DFT results

## RhCoAl2 (P4/mmm)
SCAN results
average DOS within approximately ±0.2 eV of the Fermi level: 0.331 states/eV per atom
average vF: 3.763 10⁵ m/s

## SbInSe2Te, 2D sheet, +2% biaxial strain in its plane
revPBE+D3(BJ) results
remark: doubtful
EA: 4.9 eV

## 6H-Ta2Ba4O9 (P6_3/m, #176)
DFT (PBEsol) results
average volume per atom: 17 Å³ per atom
lab value: volume 17.83 Å³/atom (diffraction)

## SnAl2SrO6 (I-42m, #121)
HSEsol results
calculated direct gap Eg,dir: 2.378 eV

## ScBiSb2Te6 (R3m, #160)
DFT-LDA results
average volume per atom: 31 Å³ per atom

## CoMgTe4 (P2_1/c, #14)
SevenNet-0 (machine-learned potential) results
polycrystalline shear modulus in the Voigt-Reuss-Hill approximation: 18.10 GPa
Hill-averaged Young's modulus: 48.96 GPa
ν_VRH: 0.352
longitudinal wave velocity of the polycrystalline aggregate: 3.463 km s⁻¹
transverse elastic wave velocity in the polycrystal: 1.654 km s⁻¹
elastic Debye temperature θD: 189.8 K

## FePt3 (Pm-3m, #221), on the lattice of Ni3Fe
DFT-LDA results
average DOS within approximately ±0.2 eV of the Fermi level: 1.236 states/eV per atom
highest spin magnetic moment among all atomic sites: 2.080 μB
lab value: unstrained FePt3 (phase not stated): ordered moment 3.3 μB (for Fe)

## Rb2SeCl3I3 (R3m, #160)
DFT (PBEsol) results
electron effective mass m*: 0.41 mₑ